First-principles data

## hexagonal Rh$_5$B$_4$ [#194], -1% uniaxial strain along [11-20]
r²SCAN results
average volume per atom: 10.8 A^3/atom
measured: unstrained Rh5B4 (P63/mmc): volume 10.72 Å³/atom (diffraction)